Within r2SCAN+rVV10, monoclinic KLuCl4 (space group P2/c) is found to have a formation energy of -2.5 eV/atom.
La4O5Te (space group I-4) was studied in r²SCAN, where its formation energy equals -3.4 eV/atom.
Within r²SCAN, monoclinic FeNi5 (space group C2/m) is found to have a formation energy of -0.1 eV/atom.
monoclinic Cs3CuRhO5 (space group C2/m) was studied in r²SCAN, where its formation energy equals -1.2 eV/atom.
9R-CsNiF3 was studied in r²SCAN, where its formation energy equals -2.6 eV/atom.
Experiment gives LaCoO3 (R-3c) a formation enthalpy of -1232 kJ/mol, or -2.554 eV/atom (powder, 298.15 K, acid solution calorimetry). triclinic LaCoO3 (space group P-1) was studied in r2SCANh, where its formation energy equals -2.6 eV/atom.
hexagonal Cs2NbVBr6 (space group P-6m2) was studied in r2SCAN+U+rVV10, where its formation energy equals -1.5 eV/atom.
half-Heusler ScPtSn was studied in r²SCAN, where its formation energy equals -1.1 eV/atom.
Mg7Si2Sb2 (space group Cmm2) was studied in r2SCAN+rVV10, where its formation energy equals -0.3 eV/atom.
As measured, AgI (phase not stated) has a formation enthalpy of -14.99 kcal/mol, or -0.325 eV/atom (calorimetry). Within r²SCAN, AgI (space group P321) is found to have a formation energy of -0.3 eV/atom.
KSn2IrS6 (space group P63/mcm) (no spin) was studied in PBE, where its formation energy equals -0.7 eV/atom.
Within PBE, tetragonal CsAuCl2F (space group I4/mmm) is found to have a formation energy of -1.3 eV/atom.
In the lab, BaV2O6 (C222) shows a formation enthalpy of -2280 kJ/mol (298 K, thermochemical tables). BaV2O6 (space group C222) was studied in r²SCAN, where its formation energy equals -2.8 eV/atom.
Within r²SCAN, orthorhombic Y2Co2Al (space group Immm) is found to have a formation energy of -0.3 eV/atom.
Within r²SCAN, ScTi2Rh4Sb (space group P4/mmm) is found to have a formation energy of -0.8 eV/atom.
tetragonal CaSnSe2 (space group P4/mmm) was studied in r2SCAN+rVV10, where its formation energy equals -1.4 eV/atom.
hexagonal LiAl2B6 (space group P6/mmm) was studied in PBE, where its formation energy equals -0.1 eV/atom.
monoclinic GeSi2O6 (space group Cm) was studied in r²SCAN, where its formation energy equals -2.6 eV/atom.
Within r²SCAN, tetragonal NaMn2CuAs2 (space group I41md) is found to have a formation energy of -0.5 eV/atom.
Experiment gives Ni3Sn (LT, P63/mmc) a formation enthalpy of -99.6 kJ/mol (298 K, nominal composition Ni0.74Sn0.26, tin solution calorimetry). Within PBE, L12 Ni3Sn (space group Pm-3m) is found to have a formation energy of -0.2 eV/atom.
Within r²SCAN, tetragonal BaNd2MnS5 (space group I4/mcm) is found to have a formation energy of -2.1 eV/atom.
Within r²SCAN, trigonal CaU2O6 (space group P-3m1) is found to have a formation energy of -3.6 eV/atom.
Within r2SCAN+rVV10, orthorhombic TlAg2AsS4 (space group I222) is found to have a formation energy of -0.2 eV/atom.
Within r²SCAN, orthorhombic Lu2TeO6 (space group P212121) is found to have a formation energy of -2.7 eV/atom.
Within r²SCAN, orthorhombic Zn2PtO4 (space group Imma) is found to have a formation energy of -1.2 eV/atom.
Within HSE06, monoclinic MgCr2HfN4 (space group P2/m) is found to have a formation energy of -1.2 eV/atom.
Within r2SCAN+U, Na2Fe3O5 (space group P1) is found to have a formation energy of -1.7 eV/atom.
Measurements on HfO2 (monoclinic, P21/c) find a formation enthalpy of -1144.7 kJ/mol (298 K). HfO2 (space group P42/m) was studied in r²SCAN, where its formation energy equals -3.6 eV/atom.
Within r2SCAN+U, trigonal BiMnAsO6 (space group P312) is found to have a formation energy of -1.6 eV/atom.
Within r2SCAN+rVV10, trigonal RbAg3S2 (space group P-3m1) is found to have a formation energy of -0.5 eV/atom.
Within r2SCAN+U, monoclinic Zn7Mn2O9 (space group Cm) is found to have a formation energy of -1.8 eV/atom.
Within r²SCAN, orthorhombic CaSc2ThO6 (space group Pmc21) is found to have a formation energy of -3.8 eV/atom.